Calculated properties

When wurtzite zinc telluride is calculated with PBEsol+D3, the shear modulus (VRH average) is 23.73 GPa, the VRH-averaged elastic modulus E is 62.20 GPa, the elastic stiffness c11 is 88.57 GPa, the elastic stiffness c12 is 42.10 GPa and the elastic stiffness c13 is 31.20 GPa. When ZnTe (F-43m) is measured, the shear modulus is 23 GPa (polycrystal, 298 K) and the Young's modulus is 61.1 GPa. When Cu2NBr (space group C2, No. 5) (in the Cu2NCl lattice) is calculated with PBE+D4, the density of electronic states g(E) within roughly 0.2 eV on either side of the Fermi level is 0.440 states/eV per atom and the mean carrier speed at the Fermi energy is 4.249 10⁵ m/s. We ran rev-vdW-DF2 on Pb2Pd (space group I4/mmm, No. 139) and found that its mass per unit volume is 11.79 g/cm3, its ⟨dNN⟩ is 2.965 Å, its unit cell dimension a is 3.395 Å, its c-axis length is 12.73 Å and its average of the 4 shortest interatomic distances from the Pb site is 2.965 Å. We ran MACE-MPA-0 (machine-learned potential) on TlSe-type TlInS2 (space group I4/mcm) and found that its ΔEf is -0.53 eV atom⁻¹. We ran r2SCAN meta-GGA on InGaN2 (space group R3m, No. 160) and found that its calculated bandgap energy is 0.54 eV. Experimentally, In0.5Ga0.5N (alloy, wurtzite, P63mc) has a band gap of 1.75 eV (film, 295 K, optical absorption). When Sr2PbNbO6 (space group P4/mmm, No. 123) is calculated with DFT (PBEsol), the lowest zone-center optical phonon frequency (negative if imaginary) is -197.5 cm^-1. We ran MACE-MPA-0 (machine-learned potential) on CaRuO2S (space group P4/mmm, No. 123) and found that its elastic stiffness c44 is 11.58 GPa and its Poisson's ratio (Voigt–Reuss–Hill average) is 0.336. We ran MACE-MPA-0+D3(BJ) (machine-learned potential) on GaLuO3 (space group R32, No. 155) and found that its shear modulus (VRH average) is 73.59 GPa, its VRH-averaged elastic modulus E is 195.0 GPa, its elastic stiffness c11 is 306.4 GPa, its elastic stiffness c12 is 152.0 GPa, its elastic stiffness c13 is 126.5 GPa and its elastic stiffness c33 is 257.4 GPa. When VWCN (space group R3m, No. 160) (+1% strain applied along the [0001] axis) is calculated with LAK, the density of electronic states g(E) within roughly 0.2 eV on either side of the Fermi level is 0.407 states/eV per atom and the mean carrier speed at the Fermi energy is 4.791 10⁵ m/s. We ran MACE-MPA-0 (machine-learned potential) on MnAu2 (space group I4/mmm, No. 139) ((001)-plane biaxial strain: -3%) and found that its V/N is 16.9 Å3/atom. We ran rev-vdW-DF2 on FeSe (space group Cmme) (+1.2% biaxial strain in the (001) plane) and found that its density of electronic states g(E) within roughly 0.4 eV on either side of the Fermi level is 0.652 states/eV per atom, its highest spin magnetic moment among all atomic sites is 1.424 Bohr magnetons, its strain energy Es is 1.639 meV/atom and its mean in-plane stress σ∥ (positive = tensile) is 1.201 GPa. When HfZrGe2O8 (space group I-4m2, No. 119) is calculated with RPBE+U, the V/N is 12.2 Å3/atom. When Ag2PbTiO4 (space group I-4m2, No. 119) is calculated with r2SCAN meta-GGA (remark: doubtful: it includes the strain energy of another functional's geometry), the ΔEf is -1.38 eV atom⁻¹. We ran r2SCAN meta-GGA on a sheet of SnTe and found that its calculated smallest valence-to-conduction band gap at the same k-point is 1.021 eV. When Cr5Te8 (space group P-3m1, No. 164) (pressure: 2 GPa) is calculated with DFT (PBE), the V/N is 24.4 Å3/atom. We ran DFT (PBEsol) on silver sulfide bromide (space group R32, No. 155) and found that its ΔEf is -0.15 eV atom⁻¹. When wolframite-type nickel(II) tungstate ((001)-plane biaxial strain: -0.75%) is calculated with mBJ, the highest spin magnetic moment among all atomic sites is 1.791 Bohr magnetons. Measurements on NiWO4 (P2/c) find an ordered moment of 2.25 μB (for Ni, by neutron diffraction, on a single crystal). When HfSnSi2O8 (space group Pm, No. 6) ((001)-plane biaxial strain: +1%) is calculated with DFT (PBEsol), the directionally averaged hole effective mass (harmonic mean) is 1.653 m₀, the strain energy Es is 1.906 meV/atom and the mean in-plane stress σ∥ (positive = tensile) is 3.312 GPa. We ran DFT (PBEsol) on MgCdTe2 (space group I-42d, No. 122) and found that its energy relative to the R3m phase is 0.60 meV/atom. When Zn2SiGeAs4 (space group Pc, No. 7) is calculated with B3LYP, the calculated bandgap energy is 1.81 eV. We ran DFT-LDA on antifluorite lithium sulphide (space group Fm-3m, No. 225) ((001)-plane biaxial strain: -1%) and found that its calculated smallest valence-to-conduction band gap at the same k-point is 4.230 eV. We ran r²SCAN+rVV10 on 1T-NbSe2 (space group P-3m1) and found that its lowest zone-center optical phonon frequency (negative if imaginary) is 151.1 cm^-1. When TiPt2NiSi4 (space group Pm, No. 6) ((010)-plane biaxial strain: +1.6%) is calculated with PET-OMat-S (machine-learned potential), the strain energy Es is 2.737 meV/atom and the mean in-plane stress σ∥ (positive = tensile) is 2.007 GPa. We ran DFT (PBE) on SbTaC2 (space group P63mc) (remark: doubtful) and found that its mass per unit volume is 6.651 g/cm3 and its c-axis length is 16.30 Å. We ran rev-vdW-DF2 on SnGeO4 (space group Pnc2, No. 30) ((001)-plane biaxial strain: +1.5%) (remark: doubtful) and found that its directionally averaged hole effective mass (harmonic mean) is 1.916 m₀. We ran optB88-vdW on rock-salt calcium sulphide (space group Fm-3m, No. 225) ((001)-plane biaxial strain: -0.75%) and found that its directionally averaged hole effective mass (harmonic mean) is 0.496 m₀, its strain energy Es is 1.433 meV/atom and its mean in-plane stress σ∥ (positive = tensile) is -1.208 GPa. When MgCoO2 (space group P3m1) is calculated with DFT (PBE) (remark: not the ground state), the ΔEf is -1.60 eV atom⁻¹. We ran DFT (PBEsol) on Co3PtNi3 (space group R3m) (+1% uniaxial strain along [0001]) and found that its magnetic moment per atom is 1.02 Bohr magnetons per atom. We ran DFT (PBE) on lanthanum tantalate (space group P-4m2, No. 115) and found that its calculated bandgap energy is 1.98 eV. We ran GW (G0W0 from PBE) on Cd2SSe (space group P3m1, No. 156) and found that its calculated smallest valence-to-conduction band gap at the same k-point is 1.364 eV. We ran r2SCAN meta-GGA on Al3NPAs (space group P3m1) and found that its lowest zone-center optical phonon frequency (negative if imaginary) is 86.40 cm^-1. We ran SevenNet-0 (machine-learned potential) on NaAg2Br2I (space group P3m1) (+3% biaxial strain in the (11-20) plane) and found that its strain energy Es is 1.004 meV/atom and its mean in-plane stress σ∥ (positive = tensile) is 0.229 GPa.